Calculated properties

CuAuBr2 (space group R-3m)
functional: DFT-PBEsol
volume per atom: 20.2 Å^3/atom

ordered Ga₀.₂Al₀.₈P (space group R3m, rhombohedral)
functional: DFT (LDA)
volume per atom: 19.9 Å^3/atom

Si₅Sn (space group P3m1, trigonal)
functional: DFT-r2SCAN
volume per atom: 22.3 Å^3/atom

CuO₂Sc (space group P6̄m2, hexagonal)
functional: PET-OMat-S+D3(BJ) (machine-learned potential)
volume per atom: 12.1 Å^3/atom
observed: CuO2Sc (P63/mmc): volume = 12.79 Å³/atom (300 K, diffraction)

ordered Ta₀.₂Nb₀.₈N (space group R3̄m, rhombohedral)
functional: DFT-PBEsol
volume per atom: 10.5 Å^3/atom

N₂SiZn (space group P6̄m2, hexagonal)
functional: DFT (LDA)
volume per atom: 11.0 Å^3/atom

Mn₃O₁₂SrV₄ (space group Im3̄, cubic)
functional: DFT-PBE
volume per atom: 10.4 Å^3/atom

rock-salt InAs (space group Fm-3m)
functional: DFT-PBEsol
volume per atom: 22.6 Å^3/atom
observed: InAs (F-43m): volume = 27.79 Å³/atom (diffraction)

4H-Au (space group P63/mmc), -0.75% uniaxial strain along [0001]
functional: DFT-PBEsol
volume per atom: 17.3 Å^3/atom
observed: unstrained Au (Fm-3m): volume = 16.96 Å³/atom (diffraction)

ilmenite-type O₃SnZn (space group R3̄, rhombohedral)
functional: rigid-ion Morse (force field)
volume per atom: 11.2 Å^3/atom

AlB₂Sb₃ (space group I4̄m2, tetragonal)
functional: DFT-r2SCAN
volume per atom: 21.7 Å^3/atom

forsterite (Mg2SiO4) (space group Pnma), at 7.5 GPa
functional: DFT-PBE
volume per atom: 10.1 Å^3/atom
observed: Mg2SiO4 (Pnma) at ambient pressure: volume = 10.34 Å³/atom (diffraction)

hcp Cu
functional: SevenNet-0 (machine-learned potential)
volume per atom: 11.8 Å^3/atom
observed: Cu (Fm-3m): volume = 11.81 Å³/atom (diffraction)

BiK₃Nb₂O₉ (space group P4mm, tetragonal), biaxial ε∥ = +1.2%, (001) plane
functional: DFT-PBE
volume per atom: 14.1 Å^3/atom

O₇Tb₂Tl₂V₂ (space group P3̄m1, trigonal)
functional: PBE+U
volume per atom: 17.2 Å^3/atom

CTi₂ (space group R3̄m, rhombohedral), biaxial ε∥ = -0.5%, (101̄0) plane
functional: MACE-MPA-0 (machine-learned potential)
volume per atom: 13.1 Å^3/atom

HfTiO4 (space group P-4m2)
functional: PBEsol+U
volume per atom: 10.3 Å^3/atom

ZrTi6N7 (space group R-3m)
functional: PET-OMAD-S (machine-learned potential)
volume per atom: 9.6 Å^3/atom

orthorhombic perovskite LaMnO₃
functional: PBE+U
volume per atom: 12.8 Å^3/atom
observed: volume = 12.12 Å³/atom (diffraction)

CoCrO₃ (space group R32, rhombohedral)
functional: PET-OMat-S (machine-learned potential)
volume per atom: 9.4 Å^3/atom

CuPt-ordered In₀.₅Ga₀.₅As
functional: MACE-MPA-0 (machine-learned potential)
volume per atom: 26.8 Å^3/atom

GeTi3O8 (space group P3)
functional: DFT-PBEsol
volume per atom: 23.2 Å^3/atom

GaInN₈Y₆ (space group C2/m, monoclinic), +1.6% [010] uniaxial strain
functional: MACE-MPA-0 (machine-learned potential)
volume per atom: 14.0 Å^3/atom

hcp Ru (space group P63/mmc), +3% biaxial strain in the (10-10) plane
functional: GFN1-xTB (tight binding)
volume per atom: 14.7 Å^3/atom
observed: unstrained Ru (P63/mmc): volume = 13.55 Å³/atom (diffraction)